Calculated properties

In the lab, Al2SiO5 (Pnma) shows a band gap of 9.1 eV (single crystal, XPS valence edge plus core-level electron energy loss onset). Within HSE06@PBE, Al2SiO5 [Cmcm] is found to have a calculated min. direct gap of 7.256 eV.

BiP2 [P21/m] was studied in PBE+D3(BJ), where its calculated Eg equals 0.0 eV.

Fe2AlO4 spinel [Fd-3m] was studied in PBE, where its calculated Eg equals 0.0 eV.

Mg2CdZnO4 [P4/mmm] (-1% uniaxial strain along [110]) was studied in PBE, where its mean atomic volume equals 11 Å3/atom.

cobalt nickel silicide (Co3Ni5Si8) [Pm] (uniaxial strain ∥ [001]: -1%) was studied in LAK, where its DOS within ~0.4 eV of EF equals 0.288 states/eV per atom.

As measured, unstrained Ga2O3 (β, C2/m) has a smallest direct gap of 4.9 eV (ARPES). beta-Ga2O3 ((001) plane strained biaxially by +2%) was studied in HSE06@PBE, where its calculated min. direct gap equals 3.320 eV.

Within r2SCAN, the Ta-Nb-Al compound TaNbAl10 [P312] ((0001) plane strained biaxially by +1.5%) is found to have a mean atomic volume of 16 Å3/atom.

TaNbCo6 [P4/mmm] (-2.4% biaxial strain in the (100) plane) was studied in PBE, where its mean atomic volume equals 12 Å3/atom.

C15 TaCo2 [Fd-3m] was studied in PBEsol (remark: doubtful: it includes the strain energy of another functional's geometry), where its E_f equals -0.3 eV/atom.

Within PW91, a sheet of GeSb2SeTe3 (-2.4% biaxial strain in its plane) (remark: doubtful) is found to have a CBM depth below vacuum of 4.2 eV.

Within LDA, GaAlAsSb [Pmm2] (remark: doubtful: the gap is so narrow that the bands may be crossed or inverted) is found to have a calculated min. direct gap of 0.376 eV.

Within PBEsol, SrCa6Cd [P4/mmm] (remark: doubtful: the k-mesh, or the interpolation on it, may be too coarse) is found to have a DOS within ~0.2 eV of EF of 0.997 states/eV per atom.

Within PBE, ScPO4 [I-4] ((001) plane strained biaxially by +2.4%) is found to have a strain along the (001) plane normal of -3.929 %.

Within LDA, K2SeBr6 [Fm-3m] (uniaxial strain ∥ [110]: +1%) (remark: doubtful) is found to have a hole effective mass mh* harmonically averaged over directions of 0.877 m_0.

L12 Pd3Pt [Pm-3m] was studied in MACE-MPA-0 (machine-learned potential), where its longitudinal wave speed cL in a polycrystal equals 4.245 km s⁻¹, its transverse elastic wave velocity in the polycrystal equals 2.010 km s⁻¹ and its θD^el equals 270.6 K.

K4NaCl5 [R-3m] (+1.2% biaxial strain in the (0001) plane) was studied in PBE, where its strain along the (0001) plane normal equals -1.078 %.